{"compound": "trigonal ordered In0.5Ga0.375Al0.125N", "space_group": "P3m1", "system": "(11-20) in-plane biaxial strain of -0.5%", "method": "r²SCAN", "cell parameter a [Å]": 3.345, "c-axis lattice parameter [Å]": 21.85, "crystallographic density Dx [g/cm3]": 6.307, "mean nearest-neighbour distance [Å]": 2.007, "distance from gallium to the closest atom in its first coordination shell [Å]": 1.925, "distance from Ga to its farthest first-shell neighbor [Å]": 2.026}
{"compound": "cubic Mg4ZrN4", "space_group": "P-43m", "method": "r2SCAN+rVV10", "average volume per atom [A^3/atom]": 13.1}
{"compound": "orthorhombic PbPd2O3", "space_group": "Cmmm", "system": "at 12 GPa", "method": "GGA-PBEsol", "average volume per atom [A^3/atom]": 12.6}
{"compound": "trigonal TaWS2Se2", "space_group": "P3m1", "method": "LDA", "remark": "doubtful: it includes the strain energy of another functional's geometry", "formation enthalpy [eV/atom]": -0.91}
{"compound": "HfPtSSe3", "system": "sheet, +1% biaxial strain in its plane", "method": "HSE06@PBE", "remark": "doubtful", "E_vac − E_VBM [eV]": 5.92}
{"compound": "monoclinic InSc3O6", "space_group": "Pm", "system": "at 2 GPa", "method": "rev-vdW-DF2", "CBM effective mass [mₑ]": 0.54}
{"compound": "rhombohedral Hf2Zr2NbN5", "space_group": "R3m", "method": "SevenNet-0 (machine-learned potential)", "formation enthalpy [eV/atom]": -1.60}
{"compound": "elpasolite Cs2LiLaCl6", "space_group": "Fm-3m", "system": "under +2.25% shear between [001] and [110]", "method": "GGA-PBEsol", "average high-frequency dielectric constant": 3.025, "static refractive index n(0) averaged over directions": 1.739, "minimum optical phonon frequency ω_min at the Γ point (imaginary modes negative) [cm⁻¹]": 10.94}
{"compound": "hexagonal ordered W0.75Mo0.25Se2", "space_group": "P-6m2", "system": "+3% uniaxial deformation along [11-20], cell otherwise fixed", "method": "r2SCAN+rVV10", "CBM effective mass [mₑ]": 0.80}
{"compound": "hexagonal YAg2Al3", "space_group": "P6/mmm", "system": "at the lattice parameters of YNi2Al3", "method": "LDA (VWN)", "density of states within about 0.4 eV of the Fermi energy [states/eV per atom]": 0.368}
{"compound": "orthorhombic ordered In0.5Ga0.5S0.5Te0.5", "space_group": "Fmmm", "system": "at 2 GPa", "method": "PET-OMat-S (machine-learned potential)", "average volume per atom [A^3/atom]": 26.1}
{"compound": "L12 Fe3Pt", "space_group": "Pm-3m", "system": "[001] axis strained uniaxially by +1%", "method": "TPSS", "density of states within about 0.2 eV of the Fermi energy [states/eV per atom]": 1.053, "near-EF spin polarization [%]": -51.99, "largest atomic spin magnetic moment [μB]": 2.647, "measured": "unstrained Fe3Pt (Pm-3m): ordered moment 2.7 μB (for Fe)"}
{"compound": "Ta5C6", "space_group": "P63/mcm", "system": "on the lattice of Ta5N6", "method": "GGA-PBEsol", "density of states within about 0.4 eV of the Fermi energy [states/eV per atom]": 0.353}
{"compound": "ordered W0.5Mo0.5Se2", "system": "free-standing 2D crystal, isotropic in-plane strain of -0.8%", "method": "HSE06@PBE", "theoretical direct gap Eg,dir [eV]": 2.043}
{"compound": "Bi2Pd", "space_group": "I4/mmm", "system": "-2.4% biaxial strain in the (001) plane", "method": "LDA", "remark": "without LO-TO splitting", "ω_max(Γ) [cm⁻¹]": 119}
{"compound": "rhombohedral PtFe3SiS2", "space_group": "R-3m", "system": "at the lattice parameters of PtCo3SiS2", "method": "GGA-PBEsol", "density of states within about 0.2 eV of the Fermi energy [states/eV per atom]": 1.015, "near-EF spin polarization [%]": -18.87, "largest atomic spin magnetic moment [μB]": 1.695}
{"compound": "trigonal ScInGaN3", "space_group": "P3m1", "system": "[1-100] axis strained uniaxially by +1.5%", "method": "GGA-PBE", "cell parameter a [Å]": 3.462, "c-axis lattice parameter [Å]": 8.331, "crystallographic density Dx [g/cm3]": 5.270, "mean nearest-neighbour distance [Å]": 2.050, "distance from indium to the closest atom in its first coordination shell [Å]": 2.141, "distance from In to its farthest first-shell neighbor [Å]": 2.194}
{"compound": "orthorhombic AlGa2N3", "space_group": "Imm2", "system": "(001) in-plane biaxial strain of +1.5%, no out-of-plane cell relaxation", "method": "r²SCAN", "average high-frequency dielectric constant": 5.115, "static refractive index n(0) averaged over directions": 2.262}
{"compound": "cubic Zn3O4", "space_group": "Fd-3m", "method": "GGA-PBEsol", "theoretical band-gap energy [eV]": 0.00}
{"compound": "CsCl-type CaCd", "method": "r²SCAN", "density of states within about 0.2 eV of the Fermi energy [states/eV per atom]": 0.600, "average Fermi velocity [10⁵ m/s]": 7.868}
{"compound": "orthorhombic PdFe3", "space_group": "Cmmm", "method": "GGA-PBEsol", "density of states within about 0.2 eV of the Fermi energy [states/eV per atom]": 1.033, "average Fermi velocity [10⁵ m/s]": 2.455, "near-EF spin polarization [%]": -67.36, "largest atomic spin magnetic moment [μB]": 2.656, "unscreened plasma energy averaged over polarisation directions [eV]": 5.615, "ρ × λ (directional average) [10⁻¹⁶ Ω m²]": 7.894}
{"compound": "Ag", "space_group": "Fm-3m", "system": "at 6 GPa", "method": "GGA-PBEsol", "average volume per atom [A^3/atom]": 15.9, "measured": "Ag (Fm-3m) at ambient pressure: volume 16.87 Å³/atom (diffraction)"}
{"compound": "tetragonal HfGeO4", "space_group": "P-4m2", "method": "GW (G0W0@LDA)", "theoretical direct gap Eg,dir [eV]": 2.141}
{"compound": "orthorhombic MgCoSnO4", "space_group": "Pnma", "method": "PBE+U", "cell parameter a [Å]": 10.48, "b-axis length [Å]": 6.151, "c-axis lattice parameter [Å]": 5.276}